Simulation summary

Task: estimate the DFT-r2SCAN result for Li₂BaSiO₄ (space group I4̄2m) (-1% biaxial strain in the (100) plane).
Answer: volume 12.2 Å³ per atom
In the lab, unstrained Li2BaSiO4 (P63cm) shows a volume of 12.55 Å³/atom (298 K, diffraction).

Q: What does MACE-MPA-0 (machine-learned potential) give for Mn4Rh4Ir3RuSi4 (space group P-43m)?
A: The longitudinal speed of sound in a polycrystal is 5.337 km/s, the transverse speed of sound in a polycrystal is 2.385 km/s and the elastic Debye temperature is 337.5 K.

Task: estimate the MACE-MPA-0 (machine-learned potential) result for Ir2Ni4Sn2C (space group P4/mmm).
Answer: bulk modulus 187 GPa

Q: What does HLE16 give for CrRuP (space group Pnma)?
A: The largest spin moment on one atom is 3.985 μB.